Simulation summary

Compound & Space group & Case & experiment & Method & Remark & Highest-frequency Γ mode without LO–TO splitting [cm-1] \\
\hline
Pb2NbZrO6 & P4/mmm & - & - & MACE-MPA-0 (machine-learned potential) & without LO-TO splitting & 615 \\
WMoSe4 & P-6m2 & -1% biaxial strain in the (0001) plane & - & PBE+D3(BJ) & without LO-TO splitting & 351 \\
NbTaV2Si4 & Pmmm, #47 & - & - & MACE-MPA-0 (machine-learned potential) & without LO-TO splitting & 354 \\
TiPtSi & F-43m & on the lattice of HfPtSi & - & DFT-PBEsol & without LO-TO splitting & 240 \\
Zn4STe2Se & Pmm2, #25 & - & - & Stillinger-Weber (force field) & without LO-TO splitting & 419 \\
Sn4PbGe3 & P3m1, #156 & - & - & GFN1-xTB (tight binding) & without LO-TO splitting & 233 \\
SiGe & P-3m1, #164 & +0.8% biaxial strain parallel to (11-20) & Si0.5Ge0.5 (diamond-type random alloy, Fd-3m): highest zone-centre phonon = 490 cm⁻¹ (film, 300 K, Raman scattering) & GFN1-xTB (tight binding) & without LO-TO splitting & 431 \\
Pd3P2S8 & P-3m1 & -0.5% biaxial strain in the (0001) plane & unstrained Pd3P2S8 (P-3m1): highest zone-centre phonon = 720 cm⁻¹ (Raman) & PBE+D3(BJ) & without LO-TO splitting & 701 \\
Ba2LaSbO6 & R-3, #148 & - & - & DFT-PBEsol & without LO-TO splitting & 708 \\
InAu2Sn & F-43m, #216 & - & - & MACE-MPA-0 (machine-learned potential) & without LO-TO splitting & 96 \\
RbMg2AsSe & I-4m2, #119 & -1.5% biaxial strain parallel to (001) & - & DFT-PBEsol & without LO-TO splitting & 322 \\
TiNbAl6 & Cmmm & -1.5% uniaxial strain along [100] & - & DFT-PBE & without LO-TO splitting & 396 \\
YVO2Se2 & P-4m2 & - & - & MACE-MPA-0 (machine-learned potential) & doubtful: it relaxed to a cell whose proportions differ from the given one's by over 8%; without LO-TO splitting & 448 \\
BeNi & Pm-3m, #221 & - & - & DFT-PBEsol & without LO-TO splitting & 501 \\
PtPdSi & F-43m, #216 & under uniaxial strain of +3% in the [001] direction & - & rev-vdW-DF2 & doubtful: differences from other cells or methods may come from unequal k-meshes, smearings or other settings; without LO-TO splitting & 330 \\
zinc-blende FeN & F-43m & +0.8% uniaxial strain along [110] & - & DFT-PBEsol & without LO-TO splitting & 649 \\
Zr3HfO8 & P-4m2 & +1.5% biaxial strain in the (001) plane & - & MACE-MPA-0 (machine-learned potential) & without LO-TO splitting & 644 \\
Mg2GeSiN4 & Pc, #7 & - & - & SevenNet-l3i5 (machine-learned potential) & without LO-TO splitting & 842 \\
TiGeO4 & Cmmm, #65 & - & - & DFT-PBE & without LO-TO splitting & 771 \\
Si3P4 & P31c & - & Si3P4 (P-43m): highest zone-centre phonon = 494 cm⁻¹ (nanostructure, infrared absorption) & DFT-PBEsol & without LO-TO splitting & 523 \\
Pd2NCl & P-4m2, #115 & - & - & DFT (LDA) & without LO-TO splitting & 741 \\
GeSnO4 & Cmmm & +1.5% uniaxial strain along [010] & - & DFT-PBEsol & without LO-TO splitting & 758 \\
VC & P-6m2 & - & - & DFT-PBEsol & without LO-TO splitting & 543 \\
Sc5In2GaN8 & Cm, #8 & - & - & PET-OMAD-S+D3(BJ) (machine-learned potential) & without LO-TO splitting & 665 \\